Simulation summary

We ran LC-ωPBE on ordered Cd0.75Zn0.25Se0.75Te0.25 (Pm, no. 6) (-1.6% biaxial strain in the (010) plane) and found that its calculated smallest direct gap is 6.226 eV.
We ran DFT-HSE06 on LiZnPO4 (I-4) (+0.5% uniaxial strain along [100]) and found that its calculated smallest direct gap is 7.154 eV.
When HgZn4Te5 (R3m) (+3% uniaxial strain along [1-100]) is calculated with PBEsol+D3(BJ), the calculated smallest direct gap is 0.203 eV.
We ran mBJ on ZnHfN2 (I41/amd, no. 141) and found that its calculated smallest direct gap is 2.963 eV.
We ran HISS on AgCuTl2S4 (I-42m, no. 121) and found that its calculated smallest direct gap is 0.695 eV and its hole mass (harmonic mean over directions) is 0.266 m_e.
We ran DD-PBE0 on 2H-MoTe2 (P63/mmc, no. 194) (-1% biaxial strain in the (0001) plane) and found that its calculated smallest direct gap is 1.330 eV. In the lab, unstrained MoTe2 (P63/mmc) shows a smallest direct gap of 1.03 eV (room-temperature photoluminescence).
When BaCa2O3 (Immm, no. 71) (on the lattice of BaSr2O3) is calculated with DFT-HSE06, the calculated smallest direct gap is 4.006 eV.
We ran B3PW91 on ordered AlP0.2Sb0.8 (I-4, no. 82) (on the lattice of Ga5PSb4) and found that its calculated smallest direct gap is 2.566 eV.
When Cd4Pb2Se3STe2 (C2) is calculated with GLLB-SC, the calculated smallest direct gap is 2.050 eV.
We ran r2SCAN50 on ZrSn2S4Se2 (Cm) (-0.75% biaxial strain in the (010) plane) and found that its calculated smallest direct gap is 4.047 eV.
When ilmenite-type LiNbO3 (+1% biaxial strain in the (0001) plane) is calculated with DFT-HSE06, the calculated smallest direct gap is 5.472 eV. In experiments on unstrained LiNbO3 (R3c), the smallest direct gap is 3.9 eV (single crystal, 298 K, direct transition).
When beta-Al2TiO5 (Cmcm) (-0.75% biaxial strain in the (100) plane) is calculated with DFT-r2SCAN, the calculated smallest direct gap is 3.691 eV.
We ran DFT-HSE06 on Rb3WO3F3 (R3, no. 146) (+1.5% shear strain between [1-100] and [11-20]) and found that its calculated smallest direct gap is 6.164 eV.
We ran DFT-HSE06 on ordered Cs0.25K0.25Rb0.5MgP (I4mm, no. 107) and found that its calculated smallest direct gap is 2.321 eV, its hole mass (harmonic mean over directions) is 0.739 m_e, its shear modulus (Hill average) is 18.86 GPa, its Young's modulus (Hill average) is 45.13 GPa, its elastic constant C11 is 73.13 GPa and its elastic constant C12 is 8.85 GPa.
When RbPSSe2 (Immm, no. 71) is calculated with r2SCAN+SOC, the calculated smallest direct gap is 1.498 eV.
When CsNaLiSb (R3m, no. 160) is calculated with DFT-HSE06, the calculated smallest direct gap is 0.754 eV.
We ran DFT-r2SCAN on Au3NbSeTe3 (R3m, no. 160) and found that its calculated smallest direct gap is 1.413 eV.
When Pb2O3 (P21/c) is calculated with r2SCAN+rVV10, the calculated smallest direct gap is 1.526 eV.
When Al2Te5 (I4/m) (on the lattice of In2Te5) is calculated with PBE0-1/3, the calculated smallest direct gap is 3.015 eV.
When ZrS2 (P63mc) (+1.2% uniaxial strain along [0001]) is calculated with DD-r2SCANH, the calculated smallest direct gap is 2.645 eV.
When KNaTeBr6 (P312, no. 149) (+1% uniaxial strain along [11-20]) is calculated with B3PW91, the calculated smallest direct gap is 3.725 eV.
When YScIn2N4 (I4/mmm, no. 139) is calculated with rSCAN, the calculated smallest direct gap is 0.635 eV.
When SrHfF6 (Fm-3m) (started as Fm-3m) is calculated with DFT-HSE06, the calculated smallest direct gap is 9.282 eV.
When RbKO (F-43m) is calculated with DFT-HSE06, the calculated smallest direct gap is 3.491 eV.
We ran HSEsol on GaPSiSe (P3m1, no. 156) and found that its calculated smallest direct gap is 2.253 eV.
When Cd3Sc3Sb3SeS2 (Cm) (on the lattice of Cd3Sc3As3SeS2) is calculated with DFT-r2SCAN, the calculated smallest direct gap is 0.572 eV.
When w-BN (P63mc, no. 186) (+2.4% uniaxial strain along [1-100]) is calculated with DFT-HSE06, the calculated smallest direct gap is 9.358 eV. When BN (hexagonal (layered), P63/mmc) is measured, the smallest direct gap is 6.42 eV (film, 300 K, photocurrent excitation spectroscopy).
When HgBe4Se2Te3 (R3m) is calculated with DFT-HSE06, the calculated smallest direct gap is 0.963 eV and the hole mass (harmonic mean over directions) is 0.358 m_e.
We ran rVV10 on Zr2PtS4Se2 (P3m1, no. 156) and found that its calculated smallest direct gap is 0.951 eV.
We ran DFT-HSE06 on Cs2RbMg3H9 (R-3m) (-1% uniaxial strain along [11-20]) and found that its calculated smallest direct gap is 4.472 eV, its energy relative to the unstrained cell is 0.235 meV/atom and its uniaxial stress, positive in tension is -0.468 GPa.
We ran HSEsol on Zn5Se4Te (I-4m2) (-1% biaxial strain in the (100) plane) and found that its calculated smallest direct gap is 2.011 eV, its energy relative to the unstrained cell is 1.759 meV/atom and its mean in-plane stress, positive in tension is -1.216 GPa.
We ran M05-2X on SrGaTaSe5 (C2/c) and found that its calculated smallest direct gap is 2.459 eV.